Calculated properties

crystal, symmetry, case, theory, result, experiment
Mg3Ir intermetallic, "P63/mmc, #194", -, DFT (PBE), V/N 18.8 A^3/atom, volume = 18.43 Å³/atom (diffraction)
Ac2La4B2N7, "C2/m, #12", "wavelength: 633, thickness: 10", "r2SCAN+rVV10, for the best-conducting or the mean polarisation", energy of the first plasmon for the polarisation of highest conductivity or averaged over polarisations 0.73 eV; ħω at interband Im ε = 1 (best-conducting or mean polarization) 1.02 eV, -